First-principles data

When InAs (F-43m) is measured, the volume is 27.79 Å³/atom (diffraction). According to r2SCAN meta-GGA, wurtzite InAs (P63mc) has a cell volume per atom of 28 A^3/atom.
At the DFT (PBE) level, KCs3BrICl2 (P4/mmm) shows a cell volume per atom of 48 A^3/atom.
In the lab, MgSiP2 (I-42d) shows a volume of 20.65 Å³/atom (diffraction). According to DFT (PBE), rhombohedral MgSiP2 (No. 166) has a cell volume per atom of 17 A^3/atom.
According to MACE-MPA-0 (machine-learned potential), cubic CuIn3 (No. 221) has a cell volume per atom of 23 A^3/atom.
As measured, WN (P-6m2) has a volume of 10.23 Å³/atom (diffraction). According to rSCAN, δ-WN (No. 187) has a cell volume per atom of 10 A^3/atom.
According to DFT (PBEsol), rhombohedral ZrNbN2 (No. 166) has a cell volume per atom of 11 A^3/atom.
Experimentally, Gd2O2Te (I4/mmm) has a volume of 19.67 Å³/atom (diffraction). At the DFT (PBE) level, Gd2O2Te (I4/mmm) shows a cell volume per atom of 20 A^3/atom.
Experimentally, MnTiO3 (R-3) at ambient pressure has a volume of 10.89 Å³/atom (diffraction). At the r2SCAN meta-GGA level, LiNbO3-type MnTiO3 (at 4 GPa) shows a cell volume per atom of 10 A^3/atom.